DFT results

Experimentally, MoO3 (Pnma) has a formation enthalpy of -180 kcal/mol. We ran r2SCAN on MoO3 (space group P6_3) and found that its formation energy is -2.06 eV per atom.
When Sr3In4Pb (space group Cmcm) is calculated with r2SCAN+rVV10, the magnetic moment is 0.00 μB per atom.
When TlCa2SbTe4 (space group P2_1/m) is calculated with r2SCAN+rVV10, the density is 5.81 g/cm³, the energy above competing phases is 37 meV/atom and the cohesive energy is 3.50 eV/atom.
When 1T-NiTe2 (space group P-3m1) is calculated with r2SCAN, the phonon-limited resistivity at 300 K along the best direction is 25.40 μΩ cm.
We ran r2SCAN on PbGaO(PO4) (space group P2_12_12_1) and found that its formation energy is -2.09 eV per atom.
In the lab, Rb2WS4 (Pnma) shows a volume of 29.87 Å³/atom (diffraction). We ran r2SCAN on Rb2WS4 (space group Pnma) and found that its volume is 31.1 Å³ per atom.
When Y2CuSi3 (space group P6/mmm) is calculated with r2SCAN, the width of the hyperbolic range of photon energy is 0.00 eV, the chroma C* is 12, the lightness L* is 79, the redness a* is -3, the yellowness b* is 12 and the least plasma energy over polarisations is 3.03 eV.
We ran r2SCAN, with a core hole on stibiotantalite (TaSbO4) (element: O) and found that its mean O 1s binding energy with a core hole is 528.51 eV and its range of the O 1s binding energies over the sites is 0.99 eV.
When spinel MgAl2Se4 is calculated with r2SCAN+rVV10, the formation energy is -1.12 eV per atom.
When LaMgNiIn3 (space group Cmcm) is calculated with r2SCAN, the magnetic moment is 0.00 μB per atom.
When NbSe2 (space group P63/mmc) (wavelength: 633, thickness: 200) is calculated with r2SCAN, the least plasma energy over polarisations is 1.02 eV, the reflectance at 633 nm is 28 %, the plasmonic quality −ε1/ε2 at 633 nm is 0.00, the lightness L* is 59, the redness a* is 4 and the yellowness b* is -9.
When Ag2IrI6 (space group R-3) is calculated with r2SCAN+rVV10, from the optical spectrum, the plasma energy of the free electrons is 1.50 eV.